Computed values

PBEsol run on Co4Lu3Y (Cm, #8) finished: isotropic aggregate VP = 3.756 km/s, transverse wave speed cT in a polycrystalline solid = 1.967 km/s, θD from the mean sound velocity = 249.3 K
PBEsol run on cadmium zirconate (Pnma, #62) finished: lowest zone-center optical phonon frequency (negative if imaginary) = -35.70 cm⁻¹, ε∞ (isotropic average) = 5.477, n∞ (orientational average) = 2.340
HSE06+D3(BJ) run on ScSbSeTe2 (C2/m, #12) finished: calculated bandgap energy = 1.0 eV
PBEsol run on TiZrCu2 (P4mm), on the lattice of HfZrCu2 (remark: without LO-TO splitting) finished: highest optical phonon frequency at Γ = 239 cm⁻¹
r2SCAN run on AcCsS2 (R-3m, #166) finished: lattice parameter along the a axis = 4.480 Å, length of lattice vector c = 24.36 Å, mass density = 4.989 g cm⁻³, mean distance to the closest neighbouring atom = 3.166 Å, average bond length from S to its 3 closest atoms = 3.024 Å
r2SCAN run on ordered BeZnTe0.5S1.5 (Cm, #8) finished: average bond length from S to its 4 closest atoms = 2.256 Å, average bond length from Te to its 4 closest atoms = 2.478 Å
r²SCAN+D3(BJ)-ATM run on ordered Hf0.5Ti0.5Te3 (Pm, #6) finished: formation energy from the elements = -0.7 eV/atom
TPSSh run on rhombohedral CuScO2, -2.4% uniaxial strain along [1-100] finished: calculated minimum vertical band gap = 3.084 eV [expt.: unstrained CuScO2 (3-layer polytype, R-3m): optical gap = 3.88 eV (powder, UV-vis absorption spectra)]
PBEsol run on MgCd2S3 (P3m1) finished: calculated bandgap energy = 1.5 eV
HSE06 run on PtRu3Sc2 (R-3m, #166) finished: density of states within about 0.2 eV of the Fermi energy = 0.401 states/eV per atom
PBEsol run on Ga2AlAsSb2 (I-4m2), -1% uniaxial strain along [110] finished: mean lateral strain ε_lat = 0.251 %
MACE-MPA-0 (machine-learned potential) run on VLa2CaO6 (R-3, #148) finished: average volume per atom = 14 Å³ per atom